DFT results

crystal; theory; a [Å]; experimental value
Heusler Pd₂TiIn; optB86b-vdW; 6.401; a = 6.365 Å